Simulation summary

- Cu₃Se₂Te (Imm2): DFT-PBEsol formation energy -0.07 eV per atom
- B₆CdO₁₃Zn₃ (R3m): DFT-r2SCAN formation energy -2.25 eV per atom
- BiIn₂La₂Sb₃ (Pm): r2SCAN+rVV10 formation energy -0.81 eV per atom
- FKO₂Ta (P3₁21): DFT-r2SCAN formation energy -2.83 eV per atom
- NSc₂ (R-3m): DFT-r2SCAN formation energy -1.42 eV per atom
- B₂O₅Ti (Amm2): r2SCANh formation energy -2.70 eV per atom
- CdP₂ (Pna2₁): r2SCAN+rVV10 formation energy -0.18 eV per atom
- O₄SnZr (I4₁md): DFT-r2SCAN formation energy -2.74 eV per atom
- GeS₅Se₃SiSn₄ (P1): r2SCAN+rVV10 formation energy -0.49 eV per atom
- Bi₂Pb₁₂Se₁₅ (I4/m): r2SCAN+rVV10 formation energy -0.61 eV per atom
- AuPd₂Sc (P4/mmm): r2SCAN+rVV10 formation energy -0.87 eV per atom
- Ag₆Cd₃S₃Sb₄Se₉ (R3): DFT-r2SCAN formation energy -0.34 eV per atom
- perovskite MnO₃V (Pnma): r2SCAN+U formation energy -2.29 eV per atom
- Sc2SbTe (P63/mmc): r2SCAN+rVV10 formation energy -1.29 eV per atom
- Pa₃RhSn₃Tc₂ (P-62m): DFT-r2SCAN formation energy -0.52 eV per atom
- N₆Ti₂Zn₃Zr (Cmc2₁): r2SCANh formation energy -1.07 eV per atom
- CrMnSiV₂ (R3m): DFT-r2SCAN formation energy -0.39 eV per atom
- O₂Sn (I-43m): r2SCAN+rVV10 formation energy -1.38 eV per atom; vs experiment: O2Sn (tetragonal, P42/mnm): formation enthalpy -577.6 kJ/mol (298.15 K)
- GaS (R3m): HSE06+D3 formation energy -0.77 eV per atom; vs experiment: GaS (hexagonal, P63/mmc): formation enthalpy -209.2 kJ/mol (298 K)
- In₂MgP₄Sn (I-42m): r2SCAN+rVV10 formation energy -0.38 eV per atom
- ordered Mg₀.₇₅Zn₀.₂₅S (P-43m): DFT-r2SCAN formation energy -1.47 eV per atom
- AlGaN₄SiZn (Pc): r2SCAN+rVV10 formation energy -1.11 eV per atom
- Be₂Te₃Zn (Cc): DFT-r2SCAN formation energy -0.49 eV per atom
- ordered Hf₀.₅Ti₀.₅O₂ (P2₁/c): DFT-r2SCAN formation energy -3.55 eV per atom; vs experiment: HfTiO4 (orthorhombic alpha-PbO2 type, disordered, Pbcn): formation enthalpy -2034 kJ/mol, or -3.513 eV/atom (powder, 298 K, oxide-melt solution calorimetry with tabulated oxide enthalpies)
- ordered SnTe₀.₅S₀.₅ (Pmc2₁): r2SCAN+rVV10 formation energy -0.36 eV per atom
- ordered Mg₀.₅Cd₀.₅P₂ (F222): DFT-r2SCAN formation energy -0.33 eV per atom
- Ag₃PS₄ (I-42m): r2SCAN+rVV10 formation energy -0.23 eV per atom
- AlAsGe₂Si₂ (Pmn2₁): r2SCAN+rVV10 formation energy -0.17 eV per atom
- CsLaNi₆P₆Sr (P4/nmm): DFT-r2SCAN formation energy -0.83 eV per atom
- Sr2CaPbSe4 (P4/mmm): r2SCAN+rVV10 formation energy -1.93 eV per atom
- CoRe₃W (Amm2): DFT-r2SCAN formation energy 0.17 eV per atom
- ThPo5 (Cmcm): r2SCAN+D4 formation energy -0.55 eV per atom